compound & symmetry & case & theory & result & measured \\
\hline
Sc-Co-Sn compound ScCo2Sn & Pm-3m, cubic & - & HSE06 hybrid DFT & electronic density of states near the Fermi level (within about 0.4 eV) 0.394 states/eV per atom; spin polarisation near the Fermi level -47.73 %; maximum spin magnetic moment on a single atom 1.396 μB & ScCo2Sn (Fm-3m): ordered moment = 0.55 μB (for Co, magnetization at 5 K) \\
Hf8GaN4 (hafnium gallium nitride) & I4/m, tetragonal & - & DFT (PBEsol) & calculated E_gap 0.0 eV & - \\
Hf-Ti-Cu compound HfTiCu3 & P4mm, tetragonal & - & DFT-LDA & net magnetization 0.0 μB per atom & - \\
gallium bismide (GaBi) & I4/m, tetragonal & at 4 GPa & r2SCAN meta-GGA & volume strain ε_V -6.904 % & - \\